First-principles data

In experiments on CaMoO3 (Pnma) at ambient pressure, the volume is 11.84 Å³/atom (diffraction).
Q: What does LAK give for cubic calcium molybdenum oxide CaMoO3 in Pm-3m (at a pressure of 20 GPa)?
A: The volume is 11.5 Å³/atom.